Simulation summary

With Vashishta (force field), we obtain for SiO2 in Ima2 an atomic volume of 17 Å³/atom. Experimentally, SiO2 (P3221) has a volume of 12.55 Å³/atom (diffraction).
Calculations on SSi3O8 in C2, no. 5 with MACE-MPA-0 (machine-learned potential) yield an atomic volume of 14 Å³/atom.
With GGA-PBE, we obtain for MnGaGe in P4/nmm, no. 129 (+1% biaxial strain in the (100) plane) an atomic volume of 15 Å³/atom.
Calculations on zincblende AlP in F-43m, no. 216 (-1% biaxial strain in the (110) plane) with GGA-PBE yield an atomic volume of 21 Å³/atom.
With PBE+D3(BJ), we obtain for W3MoS8 in P-6m2 (+1.2% biaxial strain in the (0001) plane) an atomic volume of 18 Å³/atom.
With DFT-LDA, we obtain for CoSe in P63/mmc an atomic volume of 14 Å³/atom. In the lab, CoSe (P63/mmc) shows a volume of 15.12 Å³/atom (diffraction).
With PET-OMat-S (machine-learned potential), we obtain for Nb4CrN5 in I4/mmm (remark: not the ground state) an atomic volume of 11 Å³/atom.
Calculations on ordered Sn0.5Ge0.5O in Cmc21, no. 36 with rev-vdW-DF2 yield an atomic volume of 17 Å³/atom.
Calculations on YGaAl2O6 in R32 (R3 order with 25% unlike pairs) with MACE-MPA-0 (machine-learned potential) yield an atomic volume of 11 Å³/atom.
With r²SCAN, we obtain for rocksalt PbS an atomic volume of 26 Å³/atom. Measurements on it find a volume of 25.98 Å³/atom (200 K, diffraction).
Calculations on ordered Sn0.5Si0.125Ge0.375 in P3m1, no. 156 (-1.5% biaxial strain in the (0001) plane) with GGA-PBEsol yield an atomic volume of 27 Å³/atom.
With SevenNet-0 (machine-learned potential), we obtain for Zr2AlC MAX phase an atomic volume of 18 Å³/atom.
With MACE-MPA-0 (machine-learned potential), we obtain for In6GaSbAs6 in R3m, no. 160 an atomic volume of 30 Å³/atom.
Calculations on B2NP in R3m, no. 160 with MACE-MPA-0 (machine-learned potential) yield an atomic volume of 9 Å³/atom.
Calculations on demicheleite-(Br) (BiSBr) in Pnma, no. 62 with PET-OMAD-S+D3(BJ) (machine-learned potential) yield an atomic volume of 25 Å³/atom. As measured, it has a volume of 26.00 Å³/atom (diffraction).
Calculations on MnAu2 in I4/mmm, no. 139 (at 15 GPa) with GGA-PBE yield an atomic volume of 15 Å³/atom.